DFT results

Crystal, Symmetry, Case, experiment, Method, Calculated electronic band gap [eV]
TiAgAl2, I-4m2, "(100) surface, 7.8 Å film", -, r2SCAN+SOC, 0.00
RbBS3, P21/c, "(001) surface, 11.2 Å film", -, DFT-r2SCAN, 2.48
orthorhombic Sr₂CdPAs, Cmc2₁, -, -, DFT-r2SCAN, 1.07
tetragonal La₂AsSe (001) surface, I4₁/amd, 9.1 Å film, -, DFT-PBEsol, 0.00
monoclinic Sb₂Se₃, P2₁/m, -, "Sb2Se3 (Pnma): band gap 1.16 eV (indirect, optical absorption threshold)", SOGGA, 0.17
rhombohedral MgTe, R3̄m, "nanosheet, 1 layer", bulk MgTe (F-43m): band gap 3.5 eV (quoted in the Experimental column of Table 1), rVV10, 2.76
rhombohedral Sb₂S₂Te, R3m, "nanosheet, 2 layers", -, HSE06+D3(BJ), 0.52
rock-salt NaH, -, -, -, DFT-PBEsol, 3.60
MgPt4Pd4, I4/mmm, -, -, DFT-HSE06, 0.00
orthorhombic SrSeO₄, Cmcm, -, -, TASK, 6.10
cubic Ti₄MnSe₈ (001) surface, F4̄3m, 10.4 Å film, -, DFT-r2SCAN, 0.00
orthorhombic MgLaNiAl (110) surface, Cmc2₁, 4.0 Å film, -, DFT-HSE06, 0.00
tetragonal BeZnGe₂As₄ (100) surface, I4̄, 8.3 Å film, -, DFT-r2SCAN, 0.49
tetragonal Ta₂NbGe₂, P4/mbm, -, -, DFT (LDA), 0.00
Zr2IrPtSi2, Pmn21, "(100) surface, 7.8 Å film", -, MS0, 0.00
monoclinic V₂CuGa (010) surface, P2₁/m, 7.8 Å film, -, r2SCAN+rVV10, 0.00
monoclinic TlCu₃Se₂, C2/m, -, -, DFT-HSE06, 0.93
monoclinic CrSeI, P2₁/m, "nanosheet, 1 layer", -, PBEsol+DMFT, 1.09
orthorhombic ScCu₂Si (001) surface, Cmcm, 6.3 Å film, -, DFT-PBEsol, 0.00
monoclinic BaSrSnS₄, P2₁/m, -, -, DFT-PBEsol, 2.11
Li2O, P42/mnm, -, Li2O (Fm-3m): band gap 8.0 eV (single crystal), HISS, 5.97
Zr3NbAl2C2, P3m1, -, -, DFT-HSE06, 0.00
rhombohedral PtS₂, R3̄m, "nanosheet, 1 layer", "PtS2 (P-3m1): optical gap 1.6 eV (nanostructure, 1 layer)", evGW0@r2SCAN, 3.48
hexagonal ScPd₆Pb₂, P6̄2m, -, -, DFT-HSE06, 0.00